Compound & Symmetry & Case & Functional & Average volume per atom [Å^3/atom] & experiment \\
\hline
NbTiCN & P3m1 & - & revPBE & 11.0 & - \\
Pb & I4₁/amd & - & DFT-PBEsol & 31.1 & Pb (Fm-3m): volume 30.33 Å³/atom (diffraction) \\
ZnCdS2 & P-4m2 & - & PET-OMAD-S (machine-learned potential) & 21.8 & - \\
CaC₂-I & - & -1.5% uniaxial strain along [110] & PW91 & 15.9 & unstrained CaC2 (P-1): volume 16.32 Å³/atom (diffraction) \\